Computed values

CsCl-type CoSi (space group Pm-3m) | SevenNet-l3i5 (machine-learned potential) | atomic volume 11 Å^3/atom
CdI2-type MgI2 (space group P-3m1), +2% biaxial strain in the (0001) plane, other dimensions held | r2SCAN+D3(BJ) | calculated E_gap 4.0 eV
CrN (chromium nitride) (space group P-6m2), strained +3.38% in shear between [1-100] and [11-20] | DFT-LDA | near-Fermi-level density of states (DOS, window half-width ≈ 0.2 eV) 0.636 states/eV per atom | Fermi velocity averaged over the Fermi surface 3.604 10⁵ m/s | strain energy 7.898 meV/atom | shear stress 9.742 GPa
HgZnS2 (space group R3m) | PBE+D3(BJ) | K0 64 GPa
fluorite-type BaCl2, ε_[001] = -1.5%, uniaxial | PET-MAD-S 1.6 (machine-learned potential) | atomic volume 33 Å^3/atom; vs observed: unstrained BaCl2 (Fm-3m): volume 32.95 Å³/atom (diffraction)
ZnSiN2 (space group P3m1) | GGA-PBEsol | electron effective mass m* 0.21 m_e
Mo4Al2CO (space group P-3m1) | MACE-MPA-0 (machine-learned potential) | elastic modulus C11 246.9 GPa | elastic modulus C12 154.2 GPa | elastic modulus C13 106.2 GPa | elastic modulus C33 323.3 GPa | elastic modulus C44 22.85 GPa
Pb2HfZrO6 (space group I4mm), at 5 GPa | SCAN | calculated E_gap 2.5 eV
HfGeTi2O8 (space group Pmm2), strained +0.75% in shear between [010] and [001] | r2SCAN0 | calculated minimum vertical band gap 4.995 eV
NaZnP (sodium zinc phosphide) (space group P4/nmm), ε = +3% along [001], all other strain components zero | GGA-PBE | axial stress under uniaxial loading (tensile positive) 1.869 GPa
Sc3BN4 (space group I4/mmm) | rVV10 | near-Fermi-level density of states (DOS, window half-width ≈ 0.2 eV) 0.030 states/eV per atom
Au3In3Sb2 (gold indium antimonide) (space group Pmm2) | TPSS (remark: doubtful: it includes the strain energy of another functional's geometry) | ΔEf 0.0 eV per atom
CdHg2Zn3Se6 (cadmium mercury zinc selenide) (space group Cm) | SevenNet-l3i5+D3(BJ) (machine-learned potential) | K0 54 GPa
Re3Sb2S3 (space group P-62m) | GGA-PBEsol | near-Fermi-level density of states (DOS, window half-width ≈ 0.2 eV) 0.598 states/eV per atom
Sb2Te3, sheet, -0.5% biaxial strain in its plane | PET-MAD-S 1.6 (machine-learned potential) | lowest optical phonon frequency at Γ (imaginary shown as negative) 47.03 1/cm
Co3Pt2Si10 (space group C2/m) | MACE-MPA-0 (machine-learned potential) | VRH shear modulus G 46.61 GPa | polycrystalline Young's modulus (Hill) 128.1 GPa | elastic modulus C11 233.0 GPa | elastic modulus C12 126.8 GPa | elastic modulus C13 139.1 GPa | elastic modulus C33 256.4 GPa